Calculated properties

At the r2SCAN+D3(BJ) level, a neutral missing O atom (v_{O}) (site 4 of 4) in O2I in No. 14 (cell size N_atoms = 24) shows a calculated widest gap in the density of states around EF of 1.670 eV and a calculated occupied-unoccupied gap of 1.670 eV.
At the DD-PBE0 level, substitutional Hg on the Zn site (Hg_{Zn}) in defect chalcopyrite zinc aluminum telluride (sublattice concentration 1/5) shows a calculated widest gap in the density of states around EF of 2.241 eV and a calculated occupied-unoccupied gap of 2.241 eV.
At the DD-r2SCANH level, double perovskite WNiCa2O6 shows a calculated widest gap in the density of states around EF of 4.340 eV, a calculated occupied-unoccupied gap of 4.340 eV and a highest spin moment of any atom of 1.764 μ_B. Experimentally, WNiCa2O6 (P21/c) has an ordered moment of 1.94 μB (for Ni, 10 K, neutron powder diffraction).
At the hybrid DFT (HSE06) level, substitutional Zn on the Au site (Zn_{Au}) in BiAuK2 in No. 63 (25% Zn substitution) shows a calculated widest gap in the density of states around EF of 1.073 eV and a calculated occupied-unoccupied gap of 0.000 eV.